DFT results

At the HSE06 level, BaBiO2I in Cmcm shows a calculated bandgap energy of 3.9 eV.
At the LDA level, MnFePtNi in Pmm2 (biaxially strained by -1.5% in the (001) plane) shows a calculated bandgap energy of 0.0 eV.
According to HSEsol, zinc-blende SiGe has a calculated bandgap energy of 1.1 eV. In experiments on Si0.5Ge0.5 (alloy, amorphous), the optical gap is 1.45 eV (film, hydrogenated a-Si,Ge:H, about 50 at.% Ge, glow discharge, Tauc plot).
According to PBEsol, Ni2PF in P3m1 has a calculated bandgap energy of 0.0 eV.
At the HSE06@PBE level, GaAl3N4 in Cm shows a calculated bandgap energy of 4.9 eV. In the lab, GaAl3N4 (alloy, P63mc) shows a band gap of 5.2 eV (film, doped, 295 K, photoluminescence).
According to PBE, tetragonal lead titanium oxide in P4mm has a calculated bandgap energy of 1.7 eV.
According to GW (G0W0@PBEsol), zinc-blende cadmium selenide (uniaxially strained by +1% along [110]) has a calculated bandgap energy of 1.3 eV. In the lab, unstrained CdSe (sphalerite, F-43m) shows a band gap of 1.7 eV (300 K, direct).
According to HSE06, Sr2HfZrO6 in I4/m (biaxially strained by +0.8% in the (001) plane) has a calculated bandgap energy of 5.4 eV.